Calculated properties

[r2SCAN+SOC] lead iron tantalum oxide (Pb₂FeTaO₆) [P4/mmm], -3.6% biaxial strain parallel to (110) (remark: not the ground state): electronic DOS in a window of about ±0.2 eV centered on the Fermi energy = 0.088 states/eV per atom, maximum site-projected spin moment = 4.057 Bohr magnetons, maximum absolute m_orb over all atomic sites = 0.024 Bohr magnetons [lab value: unstrained Pb2FeTaO6 (alloy, R3m): ordered moment 3.08 μB (for Fe, 10 K, neutron powder diffraction)]
[PBEsol] TaV₇ intermetallic [I4/mmm]: electronic DOS in a window of about ±0.2 eV centered on the Fermi energy = 1.704 states/eV per atom
[PBEsol] Pt3Zn7 [Amm2]: electronic DOS in a window of about ±0.2 eV centered on the Fermi energy = 0.258 states/eV per atom
[PBEsol] CoIn₆ intermetallic [P4/mmm], [100] axis strained uniaxially by -1%: electronic DOS in a window of about ±0.2 eV centered on the Fermi energy = 0.635 states/eV per atom, strain energy per atom = 0.650 meV atom⁻¹, uniaxial stress σ (positive in tension) = -0.813 GPa
[PBEsol] RuNb₃ intermetallic [P2₁/m] (remark: doubtful: it relaxed to a cell whose proportions differ from the given one's by over 8%): electronic DOS in a window of about ±0.2 eV centered on the Fermi energy = 0.668 states/eV per atom
[r2SCAN] In₅AsSb₄ [R3̄m], at p = 4 GPa: electronic DOS in a window of about ±0.2 eV centered on the Fermi energy = 0.564 states/eV per atom
[MN15-L] CuAl2-type Cr₂B: electronic DOS in a window of about ±0.2 eV centered on the Fermi energy = 0.716 states/eV per atom
[TM] vanadium chromium carbide (V₂Cr₂C₃) [C2/m], +1.5% biaxial strain parallel to (001): electronic DOS in a window of about ±0.2 eV centered on the Fermi energy = 0.683 states/eV per atom
[HISS] Rh2Pd7 [Fmmm]: electronic DOS in a window of about ±0.2 eV centered on the Fermi energy = 0.410 states/eV per atom, near-E_F spin polarization = -65.34 %, maximum site-projected spin moment = 1.673 Bohr magnetons
[HSE06] La₃Ru₂Zn₄ intermetallic [C2/m]: electronic DOS in a window of about ±0.2 eV centered on the Fermi energy = 0.443 states/eV per atom
[r2SCAN] AgCu₂Bi₄ intermetallic [R3̄m], at p = 6 GPa: electronic DOS in a window of about ±0.2 eV centered on the Fermi energy = 0.416 states/eV per atom
[PBEsol] TiGa₃ intermetallic [Pm3̄m]: electronic DOS in a window of about ±0.2 eV centered on the Fermi energy = 0.567 states/eV per atom, ⟨v_F⟩ = 5.432 10⁵ m/s
[SOGGA] Mn₃Fe₃Co₂Ni₂ intermetallic [P4mm], under biaxial strain of -2.25% in the (001) plane, other dimensions fixed (remark: doubtful): electronic DOS in a window of about ±0.2 eV centered on the Fermi energy = 1.361 states/eV per atom, near-E_F spin polarization = 15.09 %, maximum site-projected spin moment = 2.065 Bohr magnetons
[HSE06] Heusler TiCu₂Al: electronic DOS in a window of about ±0.2 eV centered on the Fermi energy = 0.335 states/eV per atom, ⟨v_F⟩ = 6.413 10⁵ m/s, G_Hill = 65.62 GPa, isotropic Young's modulus in the Voigt–Reuss–Hill (VRH) scheme = 170.4 GPa, elastic stiffness coefficient c11 = 182.2 GPa, elastic stiffness coefficient c12 = 120.2 GPa
[PBEsol] Y4SeS3 [Cmmm]: electronic DOS in a window of about ±0.2 eV centered on the Fermi energy = 0.387 states/eV per atom
[rMS-RPBEl] strontium platinum phosphide (Sr₄Pt₃P) [Pmm2]: electronic DOS in a window of about ±0.2 eV centered on the Fermi energy = 0.298 states/eV per atom
[r2SCAN] Ti₂W₃Ni intermetallic [C2]: electronic DOS in a window of about ±0.2 eV centered on the Fermi energy = 0.822 states/eV per atom
[r2SCAN] magnesium selenide (MgSe₂) [P3̄m1] (remark: doubtful): electronic DOS in a window of about ±0.2 eV centered on the Fermi energy = 0.606 states/eV per atom
[PBEsol] η2-AlCu [C2/m]: electronic DOS in a window of about ±0.2 eV centered on the Fermi energy = 0.210 states/eV per atom
[PBEsol] Sc2FeRu3C2P2 [Cm]: electronic DOS in a window of about ±0.2 eV centered on the Fermi energy = 0.397 states/eV per atom
[PBEsol+SOC] MoNi7 [Fm-3m]: electronic DOS in a window of about ±0.2 eV centered on the Fermi energy = 1.350 states/eV per atom, maximum site-projected spin moment = 0.452 Bohr magnetons, maximum absolute m_orb over all atomic sites = 0.052 Bohr magnetons
[TM] ZrPb intermetallic [Cmcm]: electronic DOS in a window of about ±0.2 eV centered on the Fermi energy = 0.573 states/eV per atom, ⟨v_F⟩ = 3.152 10⁵ m/s
[rMS-RPBEl] Cd₂Zn₃Ga₃ intermetallic [R32] (remark: doubtful): electronic DOS in a window of about ±0.2 eV centered on the Fermi energy = 0.339 states/eV per atom
[sX-LDA] BaIr₂BAs [I4mm]: electronic DOS in a window of about ±0.2 eV centered on the Fermi energy = 0.252 states/eV per atom
[TPSS] CsCl-type PtZr: electronic DOS in a window of about ±0.2 eV centered on the Fermi energy = 1.054 states/eV per atom, ⟨v_F⟩ = 5.465 10⁵ m/s
[r2SCAN] IrAg₂Ni intermetallic [I4/mmm] (remark: doubtful: the average over energy may be far from the value at the Fermi level itself, and can even change the other way): electronic DOS in a window of about ±0.2 eV centered on the Fermi energy = 1.347 states/eV per atom
[LDA (VWN)] Pt₃Cu₄ intermetallic [R3m]: electronic DOS in a window of about ±0.2 eV centered on the Fermi energy = 0.509 states/eV per atom
[AM05] TiZrCN [R3m], -2.4% uniaxial strain along [1-100]: electronic DOS in a window of about ±0.2 eV centered on the Fermi energy = 0.307 states/eV per atom, ⟨v_F⟩ = 6.525 10⁵ m/s
[rVV10] HfSnS₂Se₂ [C2/m]: electronic DOS in a window of about ±0.2 eV centered on the Fermi energy = 0.215 states/eV per atom, G_Hill = 16.81 GPa, isotropic Young's modulus in the Voigt–Reuss–Hill (VRH) scheme = 43.42 GPa, ν (Hill average) = 0.291
[HSE06] TiB2 [R-3m]: electronic DOS in a window of about ±0.2 eV centered on the Fermi energy = 0.235 states/eV per atom
[r2SCAN] ZnAu₂Ga intermetallic [P6₃/mmc], at p = 7.5 GPa: electronic DOS in a window of about ±0.2 eV centered on the Fermi energy = 0.175 states/eV per atom
[r2SCAN] titanium palladium germanide (TiPdGe) [P6̄2m], [11̄00] axis strained uniaxially by +2%: electronic DOS in a window of about ±0.2 eV centered on the Fermi energy = 0.411 states/eV per atom, strain energy per atom = 2.746 meV atom⁻¹, uniaxial stress σ (positive in tension) = 2.941 GPa